First-principles data

tetragonal La$_{2}$Li$_{2}$Sb$_{3}$As (space group I4mm); DFT-PBE; magnetic moment: 0.00 μ_B/atom
trigonal Zr$_{6}$Li$_{3}$Cl$_{11}$ (space group P$\bar{3}$m1); hybrid DFT (HSE06); theoretical E$_{gap}$: 0.93 eV
hexagonal calcium magnesium silicide (CaMgSi) (space group P$\bar{6}$2m), no spin; DFT (r2SCAN); bulk modulus: 53 GPa
rhombohedral ZnKP (space group R$\bar{3}$m); r²SCAN+rVV10; V/N: 25.2 Å3/atom; vs experimental value: ZnKP (P63/mmc): volume = 24.48 Å³/atom (diffraction)
tetragonal In$_{2}$AgNaTe$_{4}$ (space group I$\bar{4}$); hybrid DFT (HSE06); theoretical E$_{g}$^dir: 1.48 eV
monoclinic arsenic trioxide (As$_{2}$O$_{3}$) (space group P2$_{1}$); hybrid DFT (HSE06); theoretical E$_{g}$^dir: 4.80 eV; vs experimental value: As2O3 (monoclinic, P21/c): band gap = 4.0 eV
monoclinic EuCl$_{2}$·2H$_{2}$O (space group C2/m); r²SCAN+D3; theoretical E$_{g}$^dir: 0.95 eV
cubic Ni$_{4}$MnPr (space group F$\bar{4}$3m); DFT (r2SCAN); volumetric mass density: 8.32 g/cm^3; E$_{hull}$ (compound itself excluded from the hull): 53 meV/atom; total density of states (TDOS) at E$_{F}$: 0.81 per eV per atom
trigonal TaU$_{2}$C$_{3}$ (space group P$\bar{3}$m1); DFT-PBE; magnetic moment: 0.00 μ_B/atom
KGaF4 (space group I-42m); r²SCAN+rVV10; theoretical E$_{gap}$: 6.52 eV
monoclinic silver metaborate (AgBO$_{2}$) (space group P2$_{1}$/c); r²SCAN+rVV10; magnetic moment: 0.00 μ_B/atom
rhombohedral Eu$_{2}$NaSbO$_{6}$ (space group R3); DFT-PBEsol; f-electron excitation energy to the unoccupied bands in the Hubbard-I approximation: 7.8 eV
Sr2AsH (space group R-3m); DFT-PBE; magnetic moment: 0.00 μ_B/atom
antiperovskite BiCa$_{3}$N (space group Pm$\bar{3}$m); r²SCAN+rVV10; volumetric mass density: 4.95 g/cm^3; cohesive energy: 4.05 eV atom⁻¹
orthorhombic Ta$_{3}$O$_{7}$F (space group Cmm2); DD-r²SCANH with spin-orbit coupling; minimum direct energy gap less the fundamental gap with the dielectric-dependent hybrid DD-r²SCANH: 0.00 eV
orthorhombic GaNaK$_{2}$P$_{2}$ (space group Ibam); DFT (r2SCAN); volumetric mass density: 2.54 g/cm^3; E$_{hull}$ (compound itself excluded from the hull): -53 meV/atom; cohesive energy: 2.67 eV atom⁻¹; vs experimental value: density = 2.521 g/cm³ (orthorhombic, X-ray density)